hexagonal Ca2NbIr3 (P63/mmc) | DFT (r2SCAN) | permittivity at 633 nm (ε1) 0.65 | permittivity at 633 nm (ε2) 24
cubic KSrCoH6 (F-43m) | DFT (r2SCAN) | field gradient Vzz (K) 0.00 ×10²¹ V/m² | field gradient Vzz (Sr) 0.00 ×10²¹ V/m² | field gradient Vzz (Co) 0.00 ×10²¹ V/m² | field gradient Vzz (H) 0.97 ×10²¹ V/m² | field gradient's asymmetry (H) 0.10 | quadrupole coupling size (H) 0.067 MHz
tetragonal LiVN2 (I-42d) | DFT (r2SCAN) | hole mass (in the ab plane) 1.6 m_e | hole mass (along c) 2.1 m_e
tetragonal W5Mo4 (I4/mmm) | DFT (r2SCAN) (remark: metallic, and in good metals electrons carry most of the heat) | bulk over shear modulus 2.05 | longitudinal sound speed 5.70 km/s | transverse sound speed 3.10 km/s | mean sound speed 3.46 km/s | Debye temperature 410 K | minimum lattice thermal conductivity 1.1 W/(m K)
monoclinic Sc6CO5 (C2/m) | DFT (r2SCAN) | interband ε2 (0.5 eV) 60 | interband ε2 (0.75 eV) 27 | interband ε2 (1 eV) 9.8 | interband ε2 (1.25 eV) 4.7 | interband ε2 (1.5 eV) 2.8 | interband ε2 (2 eV) 1.4
tetragonal RuAuZn2 (P4/mmm) | DFT (r2SCAN) | colour CIELAB (L*) 79 | colour CIELAB (a*) 3 | colour CIELAB (b*) 2 | colour CIELAB (C*) 4
orthorhombic LaCuZnAl2 (Imm2) | DFT (r2SCAN) | resistivity times mean free path along worst axis 14.6 ×10⁻¹⁶ Ω m²
cubic Zr3Cu3O (Fd-3m) | DFT (r2SCAN) (remark: metallic, and in good metals electrons carry most of the heat) | bulk over shear modulus 2.28 | longitudinal sound speed 5.65 km/s | transverse sound speed 2.97 km/s | mean sound speed 3.32 km/s | Debye temperature 403 K | minimum lattice thermal conductivity 1.1 W/(m K)
hexagonal Mg5Au (P-62m) | DFT (r2SCAN) | permittivity at 633 nm (ε1) -33 | permittivity at 633 nm (ε2) 25
monoclinic BaSr3Zn (C2/m) | DFT (r2SCAN) | magnetisation 0.039 T | spin polarisation at Fermi level -20 %
monoclinic AgH4Te (C2/m) | r²SCAN+rVV10 shifted to the HSE06 gap | calculated onset above band gap 0.45 eV | onset of direct absorption at 10 per μm 3.23 eV | direct absorption at 589 nm 7.2 per μm | efficiency of an ideal solar cell 0.5 μm thick by direct absorption 14.3 %
MgZr3Fe8 (R3m) | DFT (r2SCAN) | states at the Fermi level per eV per atom of its element (Zr 4d) 0.42 | states at the Fermi level per eV per atom of its element (Fe 3d) 0.40
SrCu2SiS4 (I-42m) | hybrid DFT (HSE06) | calculated least direct gap 2.54 eV | calculated band gap with spin-orbit coupling 2.54 eV; vs observed: SrCu2SiS4 (P31): smallest direct gap = 3.4 eV (powder, diffuse reflectance); SrCu2SiS4 (trigonal): band gap = 3.4 eV
ZrSi2 (Fddd) | DFT (r2SCAN) | resistivity times mean free path along worst axis 15.2 ×10⁻¹⁶ Ω m²
HfB (Cmcm) | DFT (r2SCAN) | unscreened plasma energy of free electrons 5.13 eV | least unscreened plasma energy over polarisations 3.60 eV | lowest plasmon 20.77 eV | sunlight absorbed by an opaque piece 50 % | daylight through a 10 nm film 33 % | width of hyperbolic range 0.55 eV
K3AgF4 (I4/mmm) | DFT (r2SCAN) | mean Bader charge (K) 0.87 e | mean Bader charge (Ag) 0.72 e | mean Bader charge (F) -0.83 e
HfNb2Au6 (R-3m) | DFT (r2SCAN) (remark: metallic, and in good metals electrons carry most of the heat) | bulk over shear modulus 2.95 | longitudinal sound speed 3.98 km/s | transverse sound speed 1.92 km/s | mean sound speed 2.16 km/s | Debye temperature 247 K | minimum lattice thermal conductivity 0.64 W/(m K)
rhombohedral Y2Rh3Cu (R-3m) | DFT (r2SCAN) | energy of formation -0.7 eV/atom
rhombohedral Pd6Te (R-3m) | DFT (r2SCAN) | mean Bader basin volume (Pd) 15.5 Å³ | mean Bader basin volume (Te) 18.0 Å³
triclinic RhIrBi6 (P-1) | r²SCAN+rVV10 | absorption of a small sphere in water (400 to 700 nm) 12 μm²/μm³ | absorption of a small sphere in water (700 to 1350 nm) 3.5 μm²/μm³
monoclinic KHPO3F (P21) | DFT (r2SCAN) | nearest neighbours (H–O) 1.01 Å | nearest neighbours (P–O) 1.48 Å | nearest neighbours (P–F) 1.58 Å | nearest neighbours (K–O) 2.65 Å | nearest neighbours (K–F) 2.74 Å
Fe5Co2 (R-3m) | DFT (r2SCAN) | bulk modulus 196 GPa
orthorhombic V11Cr (Cmmm) | DFT (r2SCAN) | plasma frequency 4.12 eV | rms Fermi velocity 2.55 ×10⁵ m/s | resistivity times mean free path 8.23 ×10⁻¹⁶ Ω m² | lowest plasma frequency 3.88 eV | highest plasma frequency 4.35 eV | resistivity times mean free path along best axis 7.31 ×10⁻¹⁶ Ω m²
Cs3PbHg2Cl9 (P-3m1) | r²SCAN+SOC | valence spin splitting 0.00 meV | valence spin splitting coefficient α 0.00 eV Å | conduction spin splitting 0.00 meV | conduction spin splitting coefficient α 0.00 eV Å